Q: What does DFT (PBEsol) give for tetragonal ordered In0.8Al0.2N [I-4m2, #119] (remark: without LO-TO splitting)?
A: The highest-frequency Γ mode without LO–TO splitting is 636 cm⁻¹.

Task: estimate the PET-OMAD-S+D3(BJ) (machine-learned potential) result for orthorhombic CsPb2Cl5 [Immm, #71] (remark: without LO-TO splitting).
Answer: highest-frequency Γ mode without LO–TO splitting 237 cm⁻¹

Task: estimate the DFT (r2SCAN) result for trigonal Co4Pd [P-3m1, #164] (remark: without LO-TO splitting).
Answer: highest-frequency Γ mode without LO–TO splitting 296 cm⁻¹

Q: What does PET-OMat-S (machine-learned potential) give for trigonal Au2ZnGa2 [P-3m1, #164] (remark: without LO-TO splitting)?
A: The highest-frequency Γ mode without LO–TO splitting is 176 cm⁻¹.

Q: What does PET-OMat-S (machine-learned potential) give for tetragonal VIr2 [I4_1/amd, #141] (remark: without LO-TO splitting)?
A: The highest-frequency Γ mode without LO–TO splitting is 277 cm⁻¹.

Task: estimate the EAM (force field) result for ZrTa2 [P63/mmc] (remark: without LO-TO splitting).
Answer: highest-frequency Γ mode without LO–TO splitting 204 cm⁻¹

Task: estimate the PET-OMat-S (machine-learned potential) result for LaZr2Sn [Cmcm] (remark: without LO-TO splitting).
Answer: highest-frequency Γ mode without LO–TO splitting 192 cm⁻¹

Task: estimate the DFT (PBEsol) result for hexagonal RhCo3 [P6_3/mmc, #194] (remark: without LO-TO splitting).
Answer: highest-frequency Γ mode without LO–TO splitting 277 cm⁻¹

Task: estimate the DFT (PBEsol) result for monoclinic NbCrTe5 [P2_1/m, #11] (remark: without LO-TO splitting).
Answer: highest-frequency Γ mode without LO–TO splitting 244 cm⁻¹

Q: What does DFT (PBEsol) give for Sc3CP [Cmcm] (remark: without LO-TO splitting)?
A: The highest-frequency Γ mode without LO–TO splitting is 521 cm⁻¹.

Task: estimate the rigid-ion Morse (force field) result for orthorhombic Mg2GeO4 [Pbam, #55] (remark: without LO-TO splitting).
Answer: highest-frequency Γ mode without LO–TO splitting 858 cm⁻¹
As measured, Mg2GeO4 (Fd-3m) has a highest zone-centre phonon of 777 cm⁻¹ (powder, Raman).

Task: estimate the PET-MAD-S 1.6+D3(BJ) (machine-learned potential) result for Bi2PoSe2 [R3m] (remark: without LO-TO splitting).
Answer: highest-frequency Γ mode without LO–TO splitting 157 cm⁻¹

Q: What does PET-MAD-S 1.6 (machine-learned potential) give for tetragonal MgRh3In2 [P4/mmm, #123] (remark: without LO-TO splitting)?
A: The highest-frequency Γ mode without LO–TO splitting is 307 cm⁻¹.

Q: What does DFT (PBEsol) give for tetragonal Co3Al2Si [P4/mmm, #123] (remark: without LO-TO splitting)?
A: The highest-frequency Γ mode without LO–TO splitting is 398 cm⁻¹.

Task: estimate the SevenNet-0 (machine-learned potential) result for tetragonal RuIr2Cu2Al4 [I-4m2, #119] (remark: without LO-TO splitting).
Answer: highest-frequency Γ mode without LO–TO splitting 355 cm⁻¹

Q: What does PET-MAD-S 1.6 (machine-learned potential) give for orthorhombic SrAuSn2 [Cmcm, #63] (remark: without LO-TO splitting)?
A: The highest-frequency Γ mode without LO–TO splitting is 184 cm⁻¹.